Calculated properties

WSSe (space group R3m) (+1.5% biaxial strain in the (0001) plane) was studied in PBE+D3(BJ), where its strain normal to the (0001) plane equals -0.772 %. Within DFT-LDA, TiO2 (space group Pnma) (remark: doubtful: it includes the strain energy of another functional's geometry) is found to have an energy relative to the rutile structure of 91.36 meV/atom. Within PET-OMat-S (machine-learned potential), Ga3In3P4Sb2 (space group P3m1) is found to have a lowest optical phonon at the zone centre (negative if imaginary) of 25.89 cm⁻¹. In experiments on unstrained Ca2Si (Pnma), the band gap is 0.9 eV (298 K, from conductivity slope or optical absorption edge, not stated which). Within GGA-PBEsol, orthorhombic Ca2Si (space group Pnma) (+3.6% shear strain between [100] and [010]) (remark: doubtful: the gap is so narrow that the bands may be crossed or inverted) is found to have a calculated smallest direct gap of 0.145 eV. Within GGA-PBE, Ge3C (space group P3m1) is found to have a volume of 17.9 Å³/atom. Experiment gives PbCl2 (Pnma) a volume of 25.91 Å³/atom (diffraction). lead(II) chloride (space group Fm-3m) was studied in SevenNet-0 (machine-learned potential), where its volume equals 29.5 Å³/atom. Within SevenNet-0 (machine-learned potential), Bi4Re2CaSr (space group P4mm) is found to have a formation energy of 0.03 eV/atom. AlLuSc2O6 (space group P-6m2) (at 16 GPa) was studied in DFT-LDA, where its hole mass (harmonic mean over directions) equals 1.488 m_e. Within GGA-PBEsol, KAgBr2 (space group P-3m1) (+1.5% biaxial strain in the (0001) plane) is found to have a lowest optical phonon at the zone centre (negative if imaginary) of 59.30 cm⁻¹, a mean electronic relative permittivity of 3.823, a long-wavelength refractive index (mean over directions) of 1.955 and a birefringence (extraordinary less ordinary index) of -0.112. TaPt2Te6 (space group C2/m) (at 3 GPa) was studied in DFT-LDA, where its calculated band gap equals 0.00 eV. Within GGA-PBEsol, Zn2MnLa (space group P4/mmm) (ε_[100] = -1%, uniaxial) is found to have a volume of 18.3 Å³/atom. ZnCdMg2O4 (space group C2/m) was studied in GGA-PBEsol, where its mean electron effective mass equals 0.21 m_e.